| Compound | Space group | Case | Method | Remark | Result | experimental value |
|---|---|---|---|---|---|---|
| CaCuP2 | - | (100) film, about 10 Å thick (on the ordered crystal's own axes) | DFT-PBEsol | - | unit-cell parameter a 4.277 Å; unit cell dimension b 15.46 Å; average distance from each atom to its closest neighbor 2.439 Å; thickness between the outermost atoms 8.195 Å | - |
| CrCo3(111) surface | No. 221 | 4.0 Å thick | DFT (r2SCAN) | doubtful: it includes the strain energy of another functional's geometry | γ_surf 1.9 J/m2 | - |
| TaSn2SSe5 | No. 8 | two-dimensional structure, thickness of 2 layers | r2SCAN+D3(BJ) | - | cleavage energy E_cl 0.3 J/m2 | - |
| Pt3Ni4 | R3m | Fe substituting for Ni (site 3 of 4), 25% Fe | DFT-PBEsol | - | mean density of states in a window of roughly ±0.4 eV centred on E_F 1.273 states/eV per atom; degree of spin polarisation around E_F -45.98 %; net spin magnetic moment per cell 5.571 Bohr magnetons; highest spin moment of any atom 2.763 Bohr magnetons | - |
| TaV3O10 | No. 115 | substitutional N on the O site (next to 1 V), dopant: N, 10% | LDA+U | - | net spin magnetic moment per cell 0.978 Bohr magnetons; highest spin moment of any atom 0.268 Bohr magnetons | - |
| Rb2ZrCl4Br2 | C2/m | (010) surface, 3.6 Å film | r2SCAN+SOC | - | CBM depth below vacuum 3.4 eV | - |
| Ta12RhAuSb2 | Pmm2 | - | hybrid DFT (HSE06) | - | calculated E_g 0.0 eV | - |
| Ti4Co5Ag | No. 123 | - | DFT (r2SCAN) | - | mean atomic volume 13 A^3/atom | - |
| Ni2Ga2Al | P-3m1 | (11-20) surface, 4.0 Å film | HISS+SOC | - | WF 4.7 eV | - |
| Zr5TaSb2 | No. 15 | substitutional As on the Sb site, 1 out of 8 | hybrid DFT (HSE06) | - | mean density of states in a window of roughly ±0.4 eV centred on E_F 0.613 states/eV per atom | - |
| TaVSi(001) surface | No. 62 | 15.7 Å thick | hybrid DFT (HSE06) | - | calculated E_g 0.0 eV | - |
| RuPtNi2 | No. 123 | - | vdW-DF-cx | - | mean density of states in a window of roughly ±0.4 eV centred on E_F 1.301 states/eV per atom | - |
| Y2C | - | (11-20) film, about 7 Å thick, with Lu for the outermost Y | DFT-PBEsol | - | mean density of states in a window of roughly ±0.2 eV centred on E_F 0.837 states/eV per atom | - |
| cubic magnesium hexafluorozirconate | - | substitutional Nb on the Zr site, 1 out of 4 | PBEsol+SOC | - | net spin magnetic moment per cell 0.998 Bohr magnetons; highest spin moment of any atom 0.790 Bohr magnetons; max. abs. orbital moment on a single atom 0.694 Bohr magnetons | - |
| Ru2Ir2Co | No. 160 | - | hybrid DFT (HSE06) | - | mean density of states in a window of roughly ±0.2 eV centred on E_F 0.683 states/eV per atom; degree of spin polarisation around E_F -2.70 %; highest spin moment of any atom 2.215 Bohr magnetons | - |
| Lu2MnSe4 | No. 227 | substitutional S on the Se site, dopant: S, 12.5% | DFT-PBEsol | - | net spin magnetic moment per cell 10 Bohr magnetons; highest spin moment of any atom 4.226 Bohr magnetons | - |
| Si2CGe | No. 8 | - | DFT (r2SCAN) | - | unit-cell parameter a 12.96 Å; unit cell dimension b 3.453 Å; unit-cell parameter c 8.448 Å; conventional unit-cell parameter β 106.1 degrees | - |
| CrMn2Ga | No. 225 | neutral Mn vacancy, 32-atom supercell, elemental reference states | SevenNet-0 (machine-learned potential) | - | E_form 0.8 eV | - |
| RhPt3Sb8(0001) surface | No. 148 | 3.7 Å thick | SOGGA | - | WF 4.5 eV | - |
| In2Ga3As4Sb | Cm | neutral Cu interstitial, 30-atom cell, from the pure elements | r2SCAN+rVV10 | - | E_form 1.9 eV | - |
| Sr2CaO3 | No. 164 | - | DFT (r2SCAN) | - | mean atomic volume 16 A^3/atom | - |
| CaSc4Pd5 | - | (110) slab, around 9 Å in thickness, indices relative to the ordered structure's axes | HSE12s | - | mean density of states in a window of roughly ±0.2 eV centred on E_F 0.521 states/eV per atom | - |
| Sn2WMo2S10 | No. 8 | two-dimensional structure, 1 ML | r2SCAN+D3(BJ) | - | valence band maximum below the vacuum level 5.9 eV | - |
| Y3BiO4Se2 | No. 38 | - | DFT-PBEsol | - | mean atomic volume 17 A^3/atom | - |
| Ca3LaPd4 | P4/mmm | - | rev-vdW-DF2 | - | mean density of states in a window of roughly ±0.4 eV centred on E_F 0.387 states/eV per atom | - |
| LuVO4 (lutetium orthovanadate) | No. 15 | substitutional Na on the vanadium site, 1 out of 4 | DFT-PBEsol | doubtful | calculated max. energy gap near E_F 1.494 eV | undoped LuVO4 (I41/amd): band gap = 3.76 eV (optical absorption) |
| TiGeN2O | No. 9 | - | MACE-MPA-0+D3(BJ) (machine-learned potential) | - | bulk modulus B_0 38 GPa | - |
| Fe5B2Si | No. 140 | substitutional C on the B site, 1 out of 8 | DFT (r2SCAN) | - | unit-cell parameter a 5.533 Å; unit-cell parameter c 10.28 Å; average distance from the dopant site to its 9 nearest neighbors 2.123 Å; lattice volume change on a per-atom basis -0.124 % | - |
| SnGe2Se2Te | No. 36 | - | DFT-PBEsol | - | formation enthalpy -0.2 eV atom⁻¹ | - |
| Cs2CaSe2 | No. 15 | neutral Cs vacancy, 30-atom supercell, elemental reference states | DFT-PBEsol | - | E_form 3.0 eV | - |
| Ta3TiV6W2 | No. 160 | - | DFT-PBEsol | - | calculated E_g 0.0 eV | - |
| HfZrIr2W2 | No. 44 | - | MACE-MPA-0 (machine-learned potential) | doubtful: the cell and its end members may not have kept one structure | formation energy referenced to the F-43m phases of HfZrW4 and HfZrIr4 -99.12 meV/atom | - |